First-principles data

Task: estimate the RPBE result for Zn2Ca [Imma, no. 74].
Answer: lattice constant a 4.653 Å, lattice constant b 7.485 Å and lattice constant c 7.723 Å
When it is measured, a = 4.591, b = 7.337, c = 7.667 Å (on the paper's own axes).

Q: What does SCAN give for Au2Tm [I4/mmm, no. 139]?
A: The lattice constant a is 3.644 Å and the lattice constant c is 8.828 Å.
Experiment gives it a = 3.648, c = 8.9 Å (MoSi2 type).

Task: estimate the BLYP result for h-InYO3 (remark: of the electrons alone, at long wavelengths).
Answer: refractive index 2.10 and birefringence 0.0613

Task: estimate the OFR2 result for zinc-blende AlP.
Answer: isotropic shear modulus 48.6 GPa, isotropic Young's modulus 123 GPa, isotropic Poisson's ratio 0.265, elastic constant C11 131 GPa, elastic constant C12 65.2 GPa and elastic constant C13 65.2 GPa

Task: estimate the r2SCAN+D3 result for alpha-CsCl [Pm-3m, no. 221].
Answer: electronic permittivity 2.74
As measured, it has an electronic permittivity of 2.62 (optical frequencies).

Task: estimate the revTPSS result for Hg3Tl2Se4 [C2/c, no. 15].
Answer: calculated least direct gap 1.17 eV
In experiments on Hg3Tl2Se4 (C2/c), the optical gap is 1.57 eV (at an unstated temperature).

Q: What does revPBE give for Au2Ti [I4/mmm, no. 139] (remark: in its own antiferromagnetic order)?
A: The net magnetic moment is 0.0 μB per atom.

Task: estimate the HSEsol result for Magnéli phase V5O9 [P-1].
Answer: calculated band gap 1.2 eV
Experiment gives it a band gap of 0.2 eV.

Q: What does PBE+D3 give for skutterudite CoP3?
A: The volume is 14 Å³ per atom.
Experiment gives it a volume of 14.33 Å³/atom (diffraction).

Task: estimate the HSE06+D3 result for NbI5 [P-1, no. 2].
Answer: calculated least direct gap 1.32 eV

Task: estimate the optB88-vdW result for USi3 [Pm-3m, no. 221].
Answer: formation energy -0.3 eV per atom
Measurements on it find a formation enthalpy of -130.5 kJ/mol (cubic, 298 K).

Q: What does PBEsol give for half-Heusler CoTiSb [F-43m, no. 216]?
A: The elastic constant C33 is 287 GPa, the elastic constant C44 is 73.7 GPa and the elastic constant C66 is 73.7 GPa.

Q: What does r2SCAN+D4 give for Ti2Yb2O7 [Fd-3m, no. 227]?
A: The bulk modulus is 206 GPa.
Experiment gives it a bulk modulus of 219 GPa (high-pressure X-ray diffraction).

Q: What does r2SCAN give for Nb4Ba5O15 [P-3m1, no. 164]?
A: The volume is 14 Å³ per atom.
In the lab, it shows a volume of 14.28 Å³/atom (298 K, diffraction).

Task: estimate the PBE0 result for USi2 [I4_1/amd, no. 141] (remark: in its own antiferromagnetic order).
Answer: net magnetic moment 0.0 μB per atom

Task: estimate the BLYP result for CuN3 [I4_1/a, no. 88].
Answer: formation energy 0.6 eV per atom
As measured, it has a formation enthalpy of 280 kJ/mol.

Task: estimate the r2SCANh result for Be2SiO4 [R-3, no. 148].
Answer: formation energy -3.0 eV per atom
In the lab, it shows a formation enthalpy of -2117 kJ/mol (298 K).

Q: What does PBE0 give for galena (PbS)?
A: The TO phonon at Γ is 28.8 cm⁻¹.
When it is measured, the zone-centre TO phonon is 65.3 cm⁻¹ (300 K).

Task: estimate the PBE+D3 result for SmAlO3 [Pnma].
Answer: static dielectric constant 20
As measured, it has a static permittivity of 20 (perovskite, ceramic, at microwave frequency).

Q: What does revTPSS give for alpha-Zn3P2 [P42/nmc]?
A: The volume is 18 Å³ per atom.
When it is measured, the volume is 18.59 Å³/atom (diffraction).

Q: What does HSE06, corrected for spin-orbit coupling give for zinc-blende GaSb?
A: The calculated band gap is 0.5 eV.
As measured, it has a band gap of 0.72 eV (sphalerite, at Γ).

Q: What does r2SCAN+D3 give for Si2ON2 [Cmc2_1, no. 36]?
A: The volume is 12 Å³ per atom.
Measurements on it find a volume of 11.70 Å³/atom (diffraction).

Q: What does PBE+D3 give for NaScSe2O6 [Pnma, no. 62]?
A: The calculated band gap is 3.8 eV.
Experimentally, it has an optical gap of 5.5 eV (298 K, UV-vis diffuse reflectance).

Task: estimate the PBE result for orthoferrite FeYbO3.
Answer: formation energy -2.1 eV per atom